Computed values

[DFT-LDA] scandium gallium oxide (Sc3GaO6) in No. 148: energy of formation = -3.49 eV per atom
[DFT (PBEsol)] 4H-silicon carbide, initially P63mc, polymorph 1: volume = 10.3 Å³ per atom [expt.: SiC (R3m): volume = 10.36 Å³/atom (diffraction)]
[DFT-LDA] intermetallic AuCuSn2 in No. 164, uniaxial [0001] strain of +3%, laterally clamped: density of states within about 0.2 eV of the Fermi level = 0.327 states/eV per atom, mean Fermi velocity = 11.21 10⁵ m/s, uniaxial stress, positive in tension = 4.907 GPa
[DFT (PBE)] molybdenum tungsten oxide (MoWO5) in No. 107: lattice constant a = 5.266 Å, lattice constant c = 9.087 Å, density = 4.741 g/cm³, mean distance to the nearest neighbour = 1.882 Å, shortest distance from O to its first shell of neighbours = 1.848 Å, longest distance from O to its first shell of neighbours = 1.913 Å